Calculated properties

In the lab, AlAs (zinc blende, F-43m) shows a band gap of 2.15 eV (300 K, indirect). When wurtzite aluminium arsenide is calculated with PBEsol, the calculated electronic band gap is 1.62 eV. We ran HSE06 on Tl$_2$ZrCl$_4$IBr (No. 8) (remark: doubtful: it includes the strain energy of another functional's geometry) and found that its Tl$_2$ZrCl$_4$Br$_2$–Tl$_2$ZrCl$_4$I$_2$ mixing energy (C2/m endmembers as reference) is 0.805 meV atom⁻¹. Measurements on unstrained PtAl (cubic chiral B20 (FeSi type), P213) find a band gap of 0 eV (metallic, no gap). We ran HSE06 on B20 PtAl (P213) (+2.25% shear strain between [110] and [001]) and found that its calculated electronic band gap is 0.00 eV. When CdZn$_3$Se$_2$Te$_2$ (No. 8) is calculated with HSE06, the shortest center-to-vertex distance in the Cd coordination polyhedron is 2.658 Å and the largest Cd–ligand distance in the first coordination shell is 2.806 Å.